First-principles data

rhombohedral GeBi$_2$Sb$_2$I$_2$ (space group R$\bar{3}$m) by rev-vdW-DF2 → volume 33.5 Å^3/atom
Mg$_2$H$_2$O$_3$, freestanding sheet by PBEsol → conduction band minimum below the vacuum level 1.02 eV
α-WB (space group I41/amd), -3% uniaxial strain along [110] by PBEsol → strain energy E$_s$ 18.30 meV/atom, uniaxial normal stress (compression negative) -19.14 GPa
hexagonal BiF$_3$ (space group P6$_3$/mmc) by PBE → volume 13.4 Å^3/atom [measured: BiF3 (Fm-3m): volume 12.10 Å³/atom (295 K, diffraction)]